crystal	symmetry	case	functional	volume [Å³ per atom]	expt.
tetragonal Al2GaP3	I-4m2, No. 119	-	PBEsol	20.3	-
orthorhombic MoTi2	Cmcm, No. 63	-	MACE-MPA-0 (machine-learned potential)	16.6	-
KMg4SbBi2	P4/mmm	+1.6% uniaxial strain along [001]	PBEsol	31.0	-
AlGaCO	Pmm2	-	HISS	11.4	-
wolframite-type O4ScTa	P2/c, No. 13	uniaxial strain ε = +2% along [100]	r2SCAN	11.7	-
monoclinic Ag6Au2CuSn3	C2/m, No. 12	-	SOGGA	17.5	-
trigonal HfS6Zr2	P-31m, No. 162	-	r2SCAN+D3(BJ)	22.5	-
tetragonal Ge3SnZr8	I4mm, No. 107	-	r2SCAN	20.9	-
hexagonal Au5Sr	P6/mmm, No. 191	-	PET-OMat-S (machine-learned potential)	21.9	volume = 21.10 Å³/atom (diffraction)
ZB AsGa	-	-	r2SCAN	22.7	volume = 22.59 Å³/atom (diffraction)
Tl3In2Cl2Br3	Cm	-	optB88-vdW	35.8	-
A15 IrNb3	-	+1% isotropic strain within the (001) plane	LDA	16.7	unstrained IrNb3 (Pm-3n): volume = 16.92 Å³/atom (diffraction)
monoclinic K2Na2O4Si	C2/m, No. 12	-	WC	13.7	-
monoclinic CoSi	C2/m, No. 12	-	LDA	10.3	-
cubic AuCu4Pd	F-43m, No. 216	-	LDA	12.3	-
rhombohedral SeTe4Zn5	R3m, No. 160	-	r2SCAN+D3(BJ)-ATM	27.0	-
tetragonal Si4Sn	I-4m2, No. 119	-	HISS	22.4	-
Zr4GaSnC2	P-6m2	-	r2SCAN	17.5	-
rhombohedral Hg4MgS3Te2	R3m, No. 160	-	r2SCAN	29.3	-
IrO2	P42/mnm	-	SevenNet-0 (machine-learned potential)	11.0	volume = 10.68 Å³/atom (diffraction)
trigonal Pt5Se6Te4	P3m1, No. 156	uniaxial strain ε = +2.25% along [11-20]	rVV10	23.6	-
rhombohedral Ga3InN4	R3m, No. 160	-	r2SCAN+D3(BJ)-ATM	12.3	-
Ba2NiAgAs2	P-6m2	-	r2SCAN	26.1	-
orthorhombic AgMg2Pt	Pmmm, No. 47	-	MS-PBEl	16.8	-